Calculated properties

PBEsol gives Sc4GaN5 [R-3m] (on the lattice of Sc4InN5) a lowest zone-center optical phonon frequency (negative if imaginary) of 75.26 cm⁻¹. AM05 gives TiPt2PdSi4 [Pm] (-4.5% biaxial strain in the (001) plane) a N(E) within ~0.2 eV of E<sub>F</sub> of 0.571 states/eV per atom. SevenNet-0 (machine-learned potential) gives MgNiO<sub>2</sub> [P3m1, no. 156] a lowest zone-center optical phonon frequency (negative if imaginary) of 78.63 cm⁻¹. PBEsol gives YInGa<sub>2</sub>Al<sub>2</sub>P<sub>6</sub> [Cm, no. 8] (-2.4% equibiaxial strain in (010), other strain components zero) a nearest-neighbor distance averaged over all atoms of 2.357 Å, a shortest Al–neighbor distance in the first coordination shell of 2.298 Å and a longest Al–X distance (X = first-shell neighbor) of 2.416 Å. MACE-MPA-0 (machine-learned potential) gives AlIn2GaO6 [P-6m2] a bulk elastic modulus of 168 GPa. PBEsol predicts that ScS [Fm-3m, no. 225] (constrained to the SmS lattice) (remark: without LO-TO splitting) has a highest optical phonon frequency at Γ of 136 cm⁻¹. PET-OMat-S (machine-learned potential) gives Ge<sub>4</sub>Si<sub>5</sub>C<sub>5</sub> [Cm, no. 8] (-1.2% [100] uniaxial strain) a volume of 13.8 Å^3/atom. MACE-MPA-0 (machine-learned potential) predicts that 27R-SiC [R3m] (-2.4% biaxial strain in the (0001) plane) has a volume of 10.1 Å^3/atom. Experimentally, unstrained SiC (27-layer polytype, R3m) has a volume of 10.34 Å³/atom (diffraction). HSE06 predicts that In<sub>2</sub>Al<sub>2</sub>P<sub>3</sub>Sb [Pm, no. 6] has a computed energy gap of 0.72 eV. PBE gives SnGeSiN<sub>4</sub> [Pm, no. 6] a length of lattice vector a of 8.162 Å, a unit cell dimension b of 3.152 Å, a cell parameter along the c axis of 8.217 Å, a crystallographic density D<sub>x</sub> of 4.920 g cm⁻³, a nearest-neighbor distance averaged over all atoms of 1.817 Å and a β angle of the conventional unit cell of 118.4 °. MACE-MPA-0 (machine-learned potential) predicts that HgZnSTe [R3m, no. 160] has a lowest zone-center optical phonon frequency (negative if imaginary) of 34.90 cm⁻¹. PBE predicts that MnFeNi [I4mm, no. 107] (+2.25% [001] uniaxial strain) (remark: not the ground state) has a mean transverse normal strain of -0.621 %. PBEsol gives VPtNi [C2/c, no. 15] (biaxially strained by -1.2% in the (001) plane) a longest Pt–X distance (X = first-shell neighbor) of 2.692 Å and a strain component in the direction normal to (001) of 0.773 %. PW91 gives TaNbCo<sub>6</sub> [P-6m2, no. 187] a N(E) within ~0.2 eV of E<sub>F</sub> of 0.912 states/eV per atom. WC gives ScInN<sub>2</sub> [R-3m, no. 166] (biaxially strained by +0.75% in the (0001) plane) an elastic strain energy of 1.781 meV per atom and a ⟨σ<sub>∥</sub>⟩ (tension positive) of 3.253 GPa. LDA predicts that GaSBr [Pmmn, no. 59] (remark: doubtful) has a m<sub>e</sub>* of 0.62 m0. RPBE predicts that Ni8In3Bi [P-6m2] (remark: doubtful: it includes the strain energy of another functional's geometry) has a ΔE<sub>f</sub> of 0.06 eV atom⁻¹. PBE gives Ge<sub>3</sub>Si<sub>3</sub>N<sub>8</sub> [Pm, no. 6] (-1.5% [100] uniaxial strain) a longest Si–X distance (X = first-shell neighbor) of 1.777 Å and a mean transverse normal strain of 0.426 %. MACE-MPA-0 (machine-learned potential) predicts that Mg3CuZn2O6 [Cm] has a bulk elastic modulus of 121 GPa. HSE06 gives CaHfS3 [P3m1] (on the lattice of SrHfS3) a computed energy gap of 2.01 eV. PBE0@PBE gives a free-standing 2D crystal of As<sub>2</sub>Te<sub>3</sub> (under an in-plane biaxial strain of -0.8%) an electron affinity χ of 3.56 eV. PBEsol predicts that Zr<sub>5</sub>CuSn<sub>3</sub> [P6<sub>3</sub>/mcm, no. 193] (uniaxial ε_[0001] = +3%, ε<sub>⊥</sub> = 0) has a N(E) within ~0.4 eV of E<sub>F</sub> of 0.811 states/eV per atom, an elastic strain energy of 11.45 meV per atom and an axial stress under uniaxial loading (tensile positive) of 5.876 GPa. PET-OMat-S (machine-learned potential) gives orthorhombic LaTiO<sub>3</sub> [Pnma, no. 62] (biaxially strained by -1.5% in the (001) plane) a volume of 12.4 Å^3/atom. When unstrained LaTiO3 (Pnma) is measured, the volume is 12.52 Å³/atom (diffraction). LDA gives wurtzite ZnO [P6<sub>3</sub>mc, no. 186] (-1% [1-100] uniaxial strain) a mean transverse normal strain of 0.372 %. PBE+U gives Cs<sub>2</sub>Cr<sub>2</sub>Al<sub>2</sub>O<sub>7</sub> [Imm2, no. 44] a ΔE<sub>f</sub> of -2.27 eV atom⁻¹. PBEsol predicts that Zn<sub>3</sub>S<sub>2</sub>Se [Imm2, no. 44] (-3% equibiaxial strain in (010), other strain components zero) (remark: without LO-TO splitting) has a highest optical phonon frequency at Γ of 356 cm⁻¹. r2SCAN gives zinc-blende NbN (remark: doubtful: it includes the strain energy of another functional's geometry) a total energy with respect to the WC structure type of 473.2 meV per atom. PBEsol gives cuprite Cu<sub>2</sub>O a computed lowest direct band-gap energy E<sub>dir</sub> of 0.591 eV. In experiments on Cu2O (Pn-3m), the band gap is 2.1 eV (298 K). PET-OMat-S (machine-learned potential) gives Ti2InS3 [P-3m1] (remark: without LO-TO splitting) a highest optical phonon frequency at Γ of 359 cm⁻¹. GFN1-xTB (tight binding) predicts that SnSi4C5 [I-4] (remark: without LO-TO splitting) has a highest optical phonon frequency at Γ of 784 cm⁻¹. r2SCAN gives HfMoN<sub>2</sub> [P4/mmm, no. 123] a ΔE<sub>f</sub> of -1.03 eV atom⁻¹. r2SCAN predicts that SnGeSiSe<sub>6</sub> [Cc, no. 9] has a computed lowest direct band-gap energy E<sub>dir</sub> of 1.657 eV.